crystal & space group & system & measured & method & remark & result \\
\hline
rhombohedral BaTiH$_{4}$ & No. 166 & - & - & PBEsol & - & atomic volume 11.2 Å³ per atom \\
orthorhombic WIr$_{5}$Pd$_{2}$ & No. 69 & - & - & r²SCAN-L & - & density of states within about 0.2 eV of the Fermi energy 0.863 states/eV per atom \\
trigonal HgZn$_{2}$S$_{2}$Te & No. 156 & - & - & r²SCAN-L & - & calculated E$_{g}$ 0.00 eV \\
Rb2CuNiCl6 & P-3m1 & +1% biaxial strain in the (0001) plane & - & r2SCAN & doubtful & spin polarization near E$_{F}$ -100 % \\
β-tetrathiafulvalene (C$_{6}$H$_{4}$S$_{4}$) & - & under 0.5 GPa & - & r²SCAN+D3(BJ) & - & orientationally averaged effective hole mass (harmonic average) 2.279 m_e \\
hexagonal Ag$_{3}$Sn & No. 194 & biaxially strained by +1.6% in the (10-10) plane & - & PET-OMat-S (machine-learned potential) & - & E$_{strained}$ − E$_{unstrained}$ 2.320 meV/atom; avg. in-plane stress (+ = tension) 1.274 GPa \\
monoclinic Li$_{4}$Nb$_{4}$SO$_{7}$ & No. 8 & biaxially strained by +1.5% in the (001) plane & - & PBEsol & - & atomic volume 10.5 Å³ per atom \\
monoclinic C$_{8}$H$_{4}$As$_{2}$ & No. 14 & - & - & rVV10 & - & orientationally averaged effective hole mass (harmonic average) 1.093 m_e \\
orthorhombic ScTiO$_{3}$ & No. 31 & - & - & r2SCAN & doubtful: the gap is so narrow that the bands may be inverted & electron effective mass m* 1.82 m_e \\
monoclinic MgSnAs$_{2}$O$_{8}$ & No. 12 & at the lattice parameters of MgSnP$_{2}$O$_{8}$ & - & SCAN & - & calculated minimum vertical band gap 2.733 eV \\
PuSe2 & P4/nmm & - & - & PBEsol & - & calculated E$_{g}$ 0.00 eV \\
monoclinic C$_{22}$H$_{14}$N$_{2}$ & No. 14 & - & - & HSE06+D3(BJ) & - & calculated minimum vertical band gap 2.879 eV \\
tetragonal IrSn$_{2}$ & No. 140 & at the lattice parameters of CoSn$_{2}$ & - & r2SCAN & - & average nearest-neighbor distance 2.732 Å; ⟨d$_{NN}$⟩ (Ir site, 10-fold coordination) 2.735 Å \\
tetragonal ordered Mg$_{0.25}$Zn$_{0.75}$Ni & No. 123 & - & - & optB86b-vdW & - & formation energy from the elements -0.25 eV/atom \\
Pb4SnSe2Te3 & Imm2 & - & - & HSE06 & - & lattice parameter along the a axis 4.473 Å; b 6.379 Å; cell length c 22.46 Å; mass density 7.713 g/cm^3; average nearest-neighbor distance 3.111 Å; shortest Sn–neighbor distance in the first coordination shell 3.017 Å \\
rhombohedral Sc$_{4}$InAl$_{2}$N$_{7}$ & No. 166 & - & - & r2SCAN & - & formation energy from the elements -1.58 eV/atom \\
anatase (titanium dioxide) & - & uniaxial [100] strain of -0.5% & unstrained TiO2 (I41/amd): volume = 11.36 Å³/atom (diffraction) & LAK & - & atomic volume 11.7 Å³ per atom \\
tetragonal NiZrGeAs & No. 129 & under 4 GPa & - & r2SCAN & - & atomic volume 15.7 Å³ per atom \\
monoclinic Ag$_{2}$Cr$_{2}$O$_{7}$ (silver dichromate) & No. 12 & - & Ag2Cr2O7 (P-1): formation enthalpy = -1218 kJ/mol, or -1.148 eV/atom (298 K) & MS0 & doubtful: it includes the strain energy of another functional's geometry & formation energy from the elements -1.25 eV/atom \\
triclinic C$_{16}$H$_{4}$Cl$_{4}$N$_{4}$ & No. 2 & under 0.5 GPa & - & rVV10 & doubtful & orientationally averaged effective hole mass (harmonic average) 1.259 m_e \\
CaIn2GeO6 & R3 & R3 order with 60% unlike pairs & - & PBEsol & - & configurational energy relative to the ordered R-3 structure containing 40% unlike pairs 38.19 meV/atom \\
monoclinic Pt$_{2}$Cu$_{3}$Au$_{3}$ & No. 6 & Pm-ordered, unlike-pair fraction 33% & - & EAM (force field) & - & configurational energy relative to the ordered P2/m structure containing 67% unlike pairs 64.43 meV/atom \\
monoclinic InGa$_{5}$Te$_{3}$Se$_{3}$ & No. 8 & under 1 GPa & - & HSEsol & - & calculated minimum vertical band gap 1.482 eV \\
monoclinic ZnAuAg$_{3}$ & No. 8 & Cm-ordered, unlike-pair fraction 56% & - & PBEsol & - & density of states within about 0.4 eV of the Fermi energy 0.270 states/eV per atom; configurational energy relative to the ordered Cm structure containing 100% unlike pairs 11.12 meV/atom \\